When VS4 (C2/c) is measured, the volume is 20.99 Å³/atom (diffraction). We ran rev-vdW-DF2 on patronite vanadium tetrasulphide (C2/c) and found that its atomic volume is 20.5 Å3/atom.
When hexagonal TaVCN (P-6) is calculated with GGA-PBEsol, the atomic volume is 10.5 Å3/atom.
We ran GGA-PBEsol on tetragonal Sr3CoFe2O6 (P4/mmm) and found that its atomic volume is 12.7 Å3/atom.
When monoclinic ordered PtSi0.25Ge0.75 (Pm) (+1% biaxial strain parallel to (100)) is calculated with optB88-vdW, the atomic volume is 17.1 Å3/atom.
When AgInCl4 (C2/m) (-1.5% biaxial strain in the (100) plane) is calculated with DFT-LDA, the atomic volume is 22.8 Å3/atom.
When unstrained MnFe2Si (Fm-3m) is measured, the volume is 10.92 Å³/atom (diffraction). We ran MACE-MPA-0 (machine-learned potential) on MnFe2Si (Fm-3m) (+1.2% uniaxial strain along [111]) and found that its atomic volume is 10.9 Å3/atom.
We ran GFN1-xTB (tight binding) on rhombohedral Ag2I3 (R-3c) (under 2 GPa) and found that its atomic volume is 31.1 Å3/atom.
In experiments on unstrained GaAs (F-43m), the volume is 22.59 Å³/atom (diffraction). When zinc-blende gallium monoarsenide (F-43m) (uniaxial [110] strain of +3%) is calculated with MACE-MPA-0 (machine-learned potential), the atomic volume is 24.0 Å3/atom.
We ran GGA-PBEsol on orthorhombic ordered Sn0.25Ge0.75Te (Cmmm) and found that its atomic volume is 26.9 Å3/atom.
When TiMoPt2Ni2 (C2/m) is calculated with GGA-PBE, the atomic volume is 14.1 Å3/atom.
When triclinic Y2Ga2AlInN6 (P1) (uniaxial [001] strain of +1.5%) is calculated with DFT-LDA, the atomic volume is 13.3 Å3/atom.
We ran DFT-LDA on hexagonal TaNbW2Te8 (P-6m2) and found that its atomic volume is 24.6 Å3/atom.
Experimentally, InS (Pnnm) has a volume of 23.29 Å³/atom (diffraction). We ran SevenNet-0+D3(BJ) (machine-learned potential) on hexagonal indium(II) sulfide (P6_3/mmc) and found that its atomic volume is 26.3 Å3/atom.
We ran GGA-PBEsol on rhombohedral ordered Hg0.5Mg0.5O (R3m) and found that its atomic volume is 14.4 Å3/atom.
We ran r²SCAN on tetragonal BSnN2Cl (I-4m2) and found that its atomic volume is 13.4 Å3/atom.
Experiment gives CdCl2 (R-3m) a volume of 24.94 Å³/atom (diffraction). When CdCl2 (R-3m) is calculated with r²SCAN+D3(BJ)-ATM, the atomic volume is 25.0 Å3/atom.
When orthorhombic Lu2Ni3Si5 (Ibam) (uniaxial [010] strain of +1%) is calculated with GGA-PBE, the atomic volume is 14.7 Å3/atom.
When tetragonal ordered Ge0.5Si0.5O2 (I-4) is calculated with CHGNet 0.3.0 (machine-learned potential), the atomic volume is 15.9 Å3/atom.
When tetragonal TaSbO5 (I4mm) is calculated with PET-OMAD-S (machine-learned potential), the atomic volume is 18.5 Å3/atom.
In the lab, Al (Fm-3m) shows a volume of 16.41 Å³/atom (diffraction). When fcc aluminium is calculated with GGA-PBE, the atomic volume is 16.5 Å3/atom.
When orthorhombic MgCo3O4 (Amm2) is calculated with PET-OMat-S (machine-learned potential) (remark: not the ground state), the atomic volume is 12.9 Å3/atom.
When MnFeCo2Ni4 (Pmm2) is calculated with MEAM (force field), the atomic volume is 11.3 Å3/atom.
When HfO2 (P21/c) is measured, the volume is 11.53 Å³/atom (diffraction). We ran GGA-PBE on HfO2 (P42/nmc) and found that its atomic volume is 11.3 Å3/atom.
When monoclinic Si2GeO6 (C2) is calculated with DFT-LDA, the atomic volume is 12.5 Å3/atom.
We ran GFN1-xTB (tight binding) on trigonal Nb3ReS4Se4 (P3m1) (remark: doubtful: it relaxed to a cell whose proportions differ from the given one's by over 8%) and found that its atomic volume is 17.0 Å3/atom.
We ran r²SCAN on monoclinic AgCuPdSn (Pm) (+1.2% biaxial strain parallel to (100)) and found that its atomic volume is 16.5 Å3/atom.
When orthorhombic Ba2CaHf3O9 (Amm2) (uniaxial [100] strain of +2.4%) is calculated with GGA-PBE, the atomic volume is 14.7 Å3/atom.
We ran r²SCAN on Ge3Si (P-4m2) and found that its atomic volume is 22.2 Å3/atom.
When tetragonal NiIn2Bi2 (I4mm) is calculated with DFT-LDA, the atomic volume is 23.4 Å3/atom.
As measured, LiIrGa2 (Fm-3m) has a volume of 13.53 Å³/atom (diffraction). When Heusler LiIrGa2 is calculated with BLYP, the atomic volume is 15.1 Å3/atom.
We ran MACE-MPA-0 (machine-learned potential) on tetragonal Sr2NbPbO6 (P4/mmm) and found that its atomic volume is 15.4 Å3/atom.
When rhombohedral ordered GeS0.5Se0.5 (R-3m) (under 2 GPa) is calculated with GGA-PBE, the atomic volume is 20.6 Å3/atom.